According to WC, Ta4VC5 [R-3m] has a density of states within about 0.2 eV of the Fermi level of 0.382 states/eV per atom.
According to DFT-PBE, V$_2$Se$_8$I [I422, no. 97] (under uniaxial strain of -1.5% in the [110] direction) has a lattice constant a of 9.730 Å, a lattice constant c of 12.54 Å, a density of 4.815 g/cm³, a mean distance to the nearest neighbour of 2.481 Å, a shortest distance from Se to its first shell of neighbours of 2.361 Å and a longest distance from Se to its first shell of neighbours of 2.637 Å.
According to DFT-PBE, tetragonal strontium magnesium tungstate (under uniaxial strain of +1.6% in the [001] direction) (remark: doubtful) has a hole mass (harmonic mean over directions) of 2.029 m_e.
At the MS2 level, gamma-HMnO2 [P21/c] (at 16 GPa) shows a largest spin moment on one atom of 3.466 μB.
At the DFT-r2SCAN level, Cu$_3$Sn [P6$_3$/mmc, no. 194] (+3% [1$\bar{1}$00] uniaxial strain, lateral dimensions fixed) (remark: doubtful: the k-mesh, or the interpolation on it, may be too coarse; without LO-TO splitting) shows a highest zone-center phonon frequency of 214 cm⁻¹.
At the revTPSS level, Sn3SeTe2 [P-3m1] shows a volume of 29.9 Å³ per atom.
At the DFT-PBE level, MgMn$_6$Sn$_6$ [P6/mmm, no. 191] (ferromagnetic configuration) shows a density of states within about 0.4 eV of the Fermi level of 0.580 states/eV per atom, a spin polarisation near the Fermi level of -30.86 % and a largest spin moment on one atom of 2.248 μB. As measured, MgMn6Sn6 (P6/mmm) has an ordered moment of 2.32 μB (powder, for Mn, 2 K, neutron diffraction).
According to DFT-PBEsol, SnCdO$_2$ [P4mm, no. 99] (remark: doubtful: the average over energy may be far from the value at the Fermi level itself, and can even change the other way) has a density of states within about 0.4 eV of the Fermi level of 0.305 states/eV per atom.
At the SevenNet-0 (machine-learned potential) level, In$_6$PAs$_3$Sb$_2$ [P3m1, no. 156] (-2.4% (0001) biaxial strain) shows a volume of 24.5 Å³ per atom.
According to MACE-MPA-0 (machine-learned potential), antiperovskite Fe$_3$RhN (-0.5% (001) biaxial strain) has an energy relative to the unstrained cell of 0.452 meV/atom and a mean in-plane stress, positive in tension of -1.267 GPa.
According to PET-OMat-S (machine-learned potential), ZrTaSi2 [Pmc21] (remark: without LO-TO splitting) has a highest zone-center phonon frequency of 421 cm⁻¹.
According to r2SCAN+D3(BJ), Ga3AlN4 [R-3m] (+0.75% biaxial strain in the (0001) plane) has a mean electron effective mass of 0.27 electron masses.
At the DFT-PBEsol level, Pb$_2$TiTaO$_6$ [P4/mmm, no. 123] (+1.6% [110] uniaxial strain, lateral dimensions fixed) (remark: doubtful) shows a net magnetic moment of 0.00 μB per atom.
According to DFT-PBEsol, InGa5N6 [Cm] has a lattice constant a of 11.96 Å, a lattice constant b of 3.233 Å, a lattice constant c of 7.720 Å, a density of 6.315 g/cm³, a mean distance to the nearest neighbour of 1.957 Å and a β of the conventional cell of 105.3 °.
According to PET-OMat-S (machine-learned potential), TaMoN2 [R-3m] (remark: doubtful: it relaxed to a cell whose proportions differ from the given one's by over 8%) has an elastic constant C11 of 372.3 GPa, an elastic constant C12 of 347.0 GPa, an elastic constant C13 of 238.5 GPa, an elastic constant C33 of 329.2 GPa and an elastic constant C44 of 157.4 GPa.
At the DFT-r2SCAN level, SiCO$_4$ [P2$_1$, no. 4] (+1.6% (010) biaxial strain) shows a volume of 10.9 Å³ per atom.
According to optB86b-vdW, Ni$_2$In$_3$ [P$\bar{3}$m1, no. 164] (+1.5% (11$\bar{2}$0) biaxial strain) has a density of states within about 0.2 eV of the Fermi level of 0.331 states/eV per atom.
According to DFT-PBE, LaAgTi$_2$O$_6$ [P4/mmm, no. 123] (+2.4% (001) biaxial strain) has a calculated smallest direct gap of 2.084 eV.
At the DFT-PBE level, In$_3$AlP$_4$ [P$\bar{4}$3m, no. 215] (-2.4% (001) biaxial strain) shows a mean electron effective mass of 0.10 electron masses.
According to DFT (LDA), MoFeCo$_2$P$_2$ [P$\bar{6}$2m, no. 189] has a net magnetic moment of 0.40 μB per atom.
At the GFN1-xTB (tight binding) level, Al$_3$InP$_4$ [P$\bar{4}$3m, no. 215] (remark: without LO-TO splitting) shows a highest zone-center phonon frequency of 360 cm⁻¹.
At the DFT-r2SCAN level, Lu$_2$NiSi$_3$ [P$\bar{6}$m2, no. 187] (remark: doubtful: it includes the strain energy of another functional's geometry) shows a formation energy of -0.66 eV per atom.
According to DFT-PBE, Ga$_2$AlAs$_2$Bi [I$\bar{4}$m2, no. 119] (fixed Ga$_2$AlAs$_2$Sb cell) (remark: doubtful) has an elastic constant C44 of 37.69 GPa, a Poisson's ratio (Hill average) of 0.294, a longitudinal speed of sound in a polycrystal of 4.212 km/s, a transverse speed of sound in a polycrystal of 2.273 km/s and an elastic Debye temperature of 256.2 K.
At the DFT-PBE level, PbTiO$_3$ (lead(II) titanate) [I4/mcm, no. 140] shows a volume of 12.5 Å³ per atom. In experiments on PbTiO3 (P4mm), the volume is 12.66 Å³/atom (90 K, diffraction).